Q: What does SevenNet-l3i5 (machine-learned potential) give for Cd2In3MnS8 [R-3m] (remark: without LO-TO splitting)?
A: The top zone-centre optical mode is 331 1/cm.

Q: What does DFT (PBEsol) give for Rb2TeCl4Br2 [I4/mmm] (remark: without LO-TO splitting)?
A: The top zone-centre optical mode is 270 1/cm.

Q: What does vdW-DF2 give for CdGaBiSe [R3m, No. 160] (remark: without LO-TO splitting)?
A: The top zone-centre optical mode is 180 1/cm.

Q: What does DFT (r2SCAN) give for an ultrathin sheet of TiS2 (remark: without LO-TO splitting)?
A: The top zone-centre optical mode is 395 1/cm.

Q: What does DFT (PBEsol) give for rhombohedral Lu6MoO12 [R-3] (remark: without LO-TO splitting)?
A: The top zone-centre optical mode is 752 1/cm.

Q: What does PET-OMAD-S (machine-learned potential) give for PtS [P4_2/mmc, No. 131] (+0.75% (001) biaxial strain) (remark: without LO-TO splitting)?
A: The top zone-centre optical mode is 459 1/cm.

Q: What does DFT (PBEsol) give for KF2H [R-3m, No. 166] (remark: without LO-TO splitting)?
A: The top zone-centre optical mode is 1652 1/cm.
In experiments on KF2H (I4/mcm), the highest zone-centre phonon is 1450 cm⁻¹ (infrared absorption between 90 and 293 K).

Task: estimate the MACE-MPA-0 (machine-learned potential) result for Ba2TcO4 [I4/mmm, No. 139] (remark: without LO-TO splitting).
Answer: top zone-centre optical mode 464 1/cm

Task: estimate the DFT (PBEsol) result for rock-salt VN [Fm-3m] (remark: without LO-TO splitting).
Answer: top zone-centre optical mode 393 1/cm

Task: estimate the hybrid DFT (HSE06) result for TiZnGa [P63/mmc] (remark: without LO-TO splitting).
Answer: top zone-centre optical mode 259 1/cm

Task: estimate the DFT (PBEsol) result for ScAgSi2 [P4/nmm] (remark: without LO-TO splitting).
Answer: top zone-centre optical mode 322 1/cm

Q: What does MACE-MPA-0 (machine-learned potential) give for Au2Ag3NiIn2 [Amm2, No. 38] (remark: without LO-TO splitting)?
A: The top zone-centre optical mode is 158 1/cm.

Task: estimate the rVV10 result for C26H16Se2 [P2_1/c, No. 14] (remark: without LO-TO splitting).
Answer: top zone-centre optical mode 3112 1/cm

Task: estimate the MACE-MPA-0 (machine-learned potential) result for Ir10CuPd [P-6m2] (remark: without LO-TO splitting).
Answer: top zone-centre optical mode 209 1/cm

Task: estimate the SevenNet-l3i5 (machine-learned potential) result for Zr3Si5C8 [P3m1, No. 156] (remark: without LO-TO splitting).
Answer: top zone-centre optical mode 834 1/cm

Task: estimate the DFT (PBEsol) result for RuNi2Al3 [P4/mmm, No. 123] (remark: without LO-TO splitting).
Answer: top zone-centre optical mode 378 1/cm

Task: estimate the PET-OMat-S (machine-learned potential) result for MoPtAgAl [F-43m, No. 216] (remark: without LO-TO splitting).
Answer: top zone-centre optical mode 228 1/cm

Q: What does DFT (PBEsol) give for TiTaIrNi5 [Pmm2, No. 25] (remark: without LO-TO splitting)?
A: The top zone-centre optical mode is 271 1/cm.

Q: What does DFT (PBEsol) give for Y5NiSe4 [I4/m, No. 87] (remark: without LO-TO splitting)?
A: The top zone-centre optical mode is 206 1/cm.

Task: estimate the DFT (PBEsol) result for Sc2Ni9Ga [P4/mmm] (remark: without LO-TO splitting).
Answer: top zone-centre optical mode 288 1/cm

Q: What does DFT (PBEsol) give for Ni3Ti-type HfPd3 (remark: without LO-TO splitting)?
A: The top zone-centre optical mode is 223 1/cm.

Task: estimate the rVV10 result for C8H6BrN3O2 [P-1, No. 2] (P = 1 GPa) (remark: without LO-TO splitting).
Answer: top zone-centre optical mode 3109 1/cm

Q: What does hybrid DFT (HSE06) give for Ba6SiGeO2 [P4/mmm] (remark: without LO-TO splitting)?
A: The top zone-centre optical mode is 322 1/cm.

Q: What does DFT (PBEsol) give for Cs4RbAuO2S [P4/mmm, No. 123] (remark: without LO-TO splitting)?
A: The top zone-centre optical mode is 594 1/cm.